Computed values

With DFT-HSE06, we obtain for BaGaAlSe4 (space group P4/nbm) (+1.5% (001) biaxial strain, out-of-plane dimension fixed) a calculated smallest direct gap of 3.162 eV, an energy relative to the unstrained cell of 2.394 meV/atom and a mean in-plane stress, positive in tension of 0.839 GPa.
Calculations on Cs3RbTe2 (space group P-4m2) with DFT-PBEsol yield a calculated smallest direct gap of 1.863 eV.
With r2SCAN+D3(BJ)-ATM, we obtain for GeHfO4 (space group P21/c) a calculated smallest direct gap of 3.369 eV.
Calculations on Cs2SrF4 (space group I4/mmm) (biaxially strained by -0.5% in the (001) plane) with DFT-HSE06 yield a calculated smallest direct gap of 7.676 eV, an energy relative to the unstrained cell of 0.258 meV/atom and a mean in-plane stress, positive in tension of -0.341 GPa.
Calculations on Cs2CaH4 (space group I4/mmm) with LMBJ yield a calculated smallest direct gap of 4.819 eV.
Calculations on CaGeO3 perovskite (space group Pnma) (-1.5% biaxial strain in the (100) plane) with DFT-PBEsol yield a calculated smallest direct gap of 2.694 eV.
Calculations on SrPbSSe (space group P4/mmm) with vdW-DF yield a calculated smallest direct gap of 1.267 eV.
Calculations on Hf2TeSe4S2 (space group C2) with DFT-HSE06 yield a calculated smallest direct gap of 2.300 eV and a hole mass (harmonic mean over directions) of 0.483 m_e.
With sX-LDA, we obtain for BaSe3 (space group P-421m) (uniaxial [100] strain of +3.6%) a calculated smallest direct gap of 1.445 eV. As measured, unstrained BaSe3 (P-421m) has a smallest direct gap of 1.7 eV (powder, optical absorption edge).
With DFT-HSE06, we obtain for Ba2Ga2TaNbO10 (space group P-1) (+2.4% biaxial strain in the (001) plane, other dimensions held) a calculated smallest direct gap of 4.634 eV.
Calculations on Li2LaO6I (space group R-3) (at 8 GPa) with vdW-DF-C09 yield a calculated smallest direct gap of 2.419 eV.
With r2SCAN+D3(BJ), we obtain for SiBr2Cl (space group C2/m) (external pressure of 0.5 GPa) a calculated smallest direct gap of 4.786 eV.
With vdW-DF-cx, we obtain for Ca2ZnO3 (space group C2/m) a calculated smallest direct gap of 3.290 eV.
Calculations on MgGa2GeN4 (space group I-42m) (uniaxial ε_[001] = -1.5%, ε⊥ = 0) with BEEF-vdW yield a calculated smallest direct gap of 2.069 eV.
With DFT-HSE06, we obtain for ferroelectric LiNbO3 (biaxially strained by +2% in the (0001) plane) a calculated smallest direct gap of 5.035 eV. In experiments on unstrained LiNbO3 (R3c), the smallest direct gap is 4.0 eV (single crystal, 298 K, direct transition).
With RS-DDH, we obtain for wurtzite SiGe (space group P63mc) (+3.6% shear strain between [11-20] and [0001]) a calculated smallest direct gap of 0.847 eV.